{"formula": "hafnium pentatelluride", "sg": "Cmcm, orthorhombic", "case": "Hf-site vanadium, 1-in-6 replacement", "experiment": "undoped HfTe5 (Cmcm): band gap = 0.01 eV (single crystal, 4.2 K, magneto-infrared Landau level spectroscopy)", "xc": "r2SCANh", "remark": "doubtful", "computed widest DOS gap near the Fermi level EF [eV]": 0.287, "computed HOMO-LUMO energy gap ΔEHL [eV]": 0.287}
{"formula": "Ag2HgBr4", "sg": "I-42m", "xc": "DFT (LDA)", "computed widest DOS gap near the Fermi level EF [eV]": 1.090, "computed HOMO-LUMO energy gap ΔEHL [eV]": 1.090}
{"formula": "Fr₂NiO₂", "sg": "I4/mmm, tetragonal", "case": "O-site Cl, 1-in-10 replacement", "xc": "sX-LDA", "remark": "doubtful", "computed widest DOS gap near the Fermi level EF [eV]": 1.865}
{"formula": "GdWO₄Cl", "sg": "C2/m, monoclinic", "case": "Cl-site Te, 1-in-4 replacement", "xc": "hybrid DFT (HSE06)", "remark": "doubtful", "computed widest DOS gap near the Fermi level EF [eV]": 1.718}
{"formula": "platinum(II) sulfide", "sg": "P4₂/m, tetragonal", "experiment": "PtS (tetragonal, B17, P42/mmc): band gap = 0.64 eV (polycrystal, thermal gap, p-type)", "xc": "M11", "computed widest DOS gap near the Fermi level EF [eV]": 5.900, "computed HOMO-LUMO energy gap ΔEHL [eV]": 5.900}
{"formula": "silver dicyanamide", "sg": "Pnma, orthorhombic", "case": "Ag-site Mo, 1-in-8 replacement", "xc": "hybrid DFT (HSE06)", "computed widest DOS gap near the Fermi level EF [eV]": 1.821, "computed HOMO-LUMO energy gap ΔEHL [eV]": 1.821, "total spin magnetic moment of the cell [μ_B]": 5}
{"formula": "BaCa2P2", "sg": "P-3m1", "case": "neutral Ca vacancy, 45-atom cell", "xc": "evGW0@r2SCAN", "computed widest DOS gap near the Fermi level EF [eV]": 1.513}
{"formula": "InAl₃P₂Sb₂", "sg": "R3m, rhombohedral", "case": "Sb-site Se (next to 4 Al), 1-in-8 replacement", "xc": "hybrid DFT (HSE06)", "computed widest DOS gap near the Fermi level EF [eV]": 1.141, "computed HOMO-LUMO energy gap ΔEHL [eV]": 0.000}
{"formula": "ZnGeSn₂O₆", "sg": "R3, rhombohedral", "case": "Ge-site Bi, 1-in-4 replacement", "xc": "hybrid DFT (HSE06)", "computed widest DOS gap near the Fermi level EF [eV]": 1.768, "computed HOMO-LUMO energy gap ΔEHL [eV]": 0.000}
{"formula": "Ga₃AlAs₂Sb₂", "sg": "Cmm2, orthorhombic", "xc": "DD-RSH-CAM", "computed widest DOS gap near the Fermi level EF [eV]": 0.766, "computed HOMO-LUMO energy gap ΔEHL [eV]": 0.766}
{"formula": "MgCd₅S₆", "sg": "P3m1, trigonal", "case": "S-site Te (site 2 of 6), 1-in-18 replacement", "xc": "hybrid DFT (HSE06)", "computed widest DOS gap near the Fermi level EF [eV]": 2.037, "computed HOMO-LUMO energy gap ΔEHL [eV]": 2.037}
{"formula": "In₂Ga₂SSe₃", "sg": "P3m1, trigonal", "case": "neutral antisite Se on the S sublattice, supercell of 32 atoms", "xc": "PBE0@PBE", "computed widest DOS gap near the Fermi level EF [eV]": 2.088, "computed HOMO-LUMO energy gap ΔEHL [eV]": 2.088}